Calculated properties

| Formula | Symmetry | Theory | Volume per atom [Å3/atom] | lab value |
|---|---|---|---|---|
| La3Pt3In2Ga | Amm2 | PET-MAD-S 1.6 (machine-learned potential) | 23 | - |
| Ti | Fm-3m | DFT (LDA) | 16 | Ti (P63/mmc): volume 17.66 Å³/atom (diffraction) |